Computed values

When CsNiSiO4 [P31c] is calculated with PBE+U, the a is 5.492 Å and the cell parameter along the c axis is 9.133 Å. When ZrCrP [Pnma] is calculated with PBE, the a is 6.405 Å, the unit-cell parameter b is 3.704 Å and the cell parameter along the c axis is 7.580 Å. When MoReS4 [Cm] is calculated with PBE+D3(BJ), the a is 12.15 Å, the unit-cell parameter b is 3.119 Å, the cell parameter along the c axis is 5.461 Å, the D_calc is 6.662 g cm⁻³, the average nearest-neighbor distance is 2.386 Å and the conventional unit cell angle β is 98.71 deg. When YGa2AlP4 [Cm] (at 1.5 GPa) is calculated with PBEsol, the a is 13.38 Å, the unit-cell parameter b is 3.918 Å, the cell parameter along the c axis is 6.830 Å, the D_calc is 3.561 g cm⁻³, the average nearest-neighbor distance is 2.385 Å and the mean distance d_avg of the 4 nearest atoms from the Y site is 2.632 Å. We ran PBE on CsNaCl2 [R-3m] and found that its a is 4.443 Å, its cell parameter along the c axis is 22.73 Å, its D_calc is 2.907 g cm⁻³, its average nearest-neighbor distance is 3.090 Å, its shortest bond length from Cl to its first coordination sphere is 2.976 Å and its maximum first-shell bond length around chlorine is 2.976 Å. We ran PBEsol on Fe3CoNi [R3m] and found that its a is 2.457 Å, its cell parameter along the c axis is 30.52 Å, its D_calc is 8.906 g cm⁻³, its average nearest-neighbor distance is 2.451 Å, its shortest bond length from Co to its first coordination sphere is 2.441 Å and its maximum first-shell bond length around cobalt is 2.481 Å. When YCr4Ni3O12 [Im-3] is calculated with PBE+U, the a is 7.399 Å. In the lab, Ba2CaWO6 (I4/m) shows a = 5.93, c = 8.397 Å (diffraction). When Ba2CaWO6 [I4/m] is calculated with r2SCAN, the a is 5.937 Å, the cell parameter along the c axis is 8.464 Å, the D_calc is 6.619 g cm⁻³, the average nearest-neighbor distance is 2.144 Å, the shortest bond length from Ca to its first coordination sphere is 2.298 Å and the maximum first-shell bond length around calcium is 2.298 Å. We ran PBE+U on Cr2O3F [Amm2] and found that its a is 9.012 Å, its unit-cell parameter b is 6.344 Å and its cell parameter along the c axis is 6.676 Å. When Ag3VO4 (C2/c) is measured, a = 10.176, b = 4.978, c = 10.214 Å (single crystal, 100 K, single-crystal X-ray diffraction, on the paper's own axes). When α-Ag3VO4 (-0.75% biaxial strain in the (001) plane) is calculated with r2SCAN, the a is 10.01 Å, the unit-cell parameter b is 4.947 Å, the cell parameter along the c axis is 10.28 Å, the D_calc is 6.343 g cm⁻³, the average nearest-neighbor distance is 1.910 Å and the shortest bond length from Ag to its first coordination sphere is 2.159 Å. We ran PBE+D3(BJ) on NbWS3Te [P3m1] and found that its a is 3.229 Å, its cell parameter along the c axis is 12.73 Å, its D_calc is 7.231 g cm⁻³, its average nearest-neighbor distance is 2.498 Å, its shortest bond length from Te to its first coordination sphere is 2.865 Å and its maximum first-shell bond length around tellurium is 2.865 Å. We ran PBEsol on Pd2Si [P6_3/mmc] (at 16 GPa) (remark: doubtful) and found that its a is 4.094 Å. When InAlN2 [P3m1] (-0.75% uniaxial strain along [0001]) is calculated with PBEsol, the a is 3.311 Å, the cell parameter along the c axis is 5.401 Å, the D_calc is 5.500 g cm⁻³, the average nearest-neighbor distance is 1.949 Å, the shortest bond length from In to its first coordination sphere is 2.088 Å and the maximum first-shell bond length around indium is 2.165 Å. We ran PBE on HfTa3NbC5 [Imm2] and found that its a is 3.187 Å, its unit-cell parameter b is 4.510 Å, its cell parameter along the c axis is 15.94 Å, its D_calc is 12.67 g cm⁻³, its average nearest-neighbor distance is 2.241 Å and its shortest bond length from Nb to its first coordination sphere is 2.249 Å. We ran PBE on SrAu2 [P6/mmm] and found that its a is 4.800 Å, its cell parameter along the c axis is 3.938 Å, its D_calc is 10.18 g cm⁻³, its average nearest-neighbor distance is 2.980 Å, its shortest bond length from Au to its first coordination sphere is 2.771 Å and its maximum first-shell bond length around gold is 2.771 Å. When Si2CGe [P3m1] is calculated with PBEsol, the a is 3.413 Å, the cell parameter along the c axis is 5.937 Å, the D_calc is 3.904 g cm⁻³ and the average nearest-neighbor distance is 2.031 Å. We ran PBE+U on SrCr4O7 [C2/c] and found that its a is 13.86 Å, its unit-cell parameter b is 9.997 Å, its cell parameter along the c axis is 5.413 Å and its conventional unit cell angle β is 105.9 deg. We ran PBEsol on Na6CS [Pmmm] and found that its a is 4.839 Å, its unit-cell parameter b is 5.204 Å, its cell parameter along the c axis is 8.347 Å, its D_calc is 1.438 g cm⁻³ and its average nearest-neighbor distance is 2.580 Å. We ran PBEsol on PtNi2 [P2/m] (+1.5% biaxial strain in the (001) plane) and found that its a is 4.464 Å, its unit-cell parameter b is 2.675 Å, its cell parameter along the c axis is 6.208 Å, its D_calc is 14.01 g cm⁻³, its average nearest-neighbor distance is 2.514 Å and its shortest bond length from Ni to its first coordination sphere is 2.503 Å. When Hf3Zr2N5 [R-3m] is calculated with LDA, the a is 3.173 Å, the cell parameter along the c axis is 38.94 Å, the D_calc is 11.56 g cm⁻³ and the average nearest-neighbor distance is 2.228 Å. We ran r2SCAN on Al2InGa3N3P3 [P31m] and found that its a is 6.122 Å, its cell parameter along the c axis is 5.875 Å, its D_calc is 4.467 g cm⁻³ and its average nearest-neighbor distance is 2.079 Å. We ran PBEsol on InGaPAs [Cm] (+1.5% uniaxial strain along [010]) and found that its a is 13.49 Å, its unit-cell parameter b is 4.125 Å, its cell parameter along the c axis is 11.47 Å, its D_calc is 5.008 g cm⁻³, its average nearest-neighbor distance is 2.439 Å and its shortest bond length from P to its first coordination sphere is 2.358 Å. When SrCaCd4Bi4 [P2/m] (+1.5% biaxial strain in the (001) plane) is calculated with PBEsol, the a is 7.834 Å, the unit-cell parameter b is 4.877 Å, the cell parameter along the c axis is 8.173 Å, the D_calc is 7.516 g cm⁻³, the average nearest-neighbor distance is 3.026 Å and the shortest bond length from Bi to its first coordination sphere is 2.951 Å. When unstrained K2SnCl6 (P4/mnc) is measured, a = 7.058, c = 9.978 Å (diffraction). When unstrained K2SnCl6 (cubic, Fm-3m) is measured, the density is 2.71 g/cm³. When tetragonal K2SnCl6 (+2.4% biaxial strain in the (001) plane) is calculated with PBE, the a is 7.374 Å, the cell parameter along the c axis is 10.31 Å, the D_calc is 2.425 g cm⁻³, the average nearest-neighbor distance is 2.662 Å, the shortest bond length from Sn to its first coordination sphere is 2.468 Å and the maximum first-shell bond length around tin is 2.482 Å.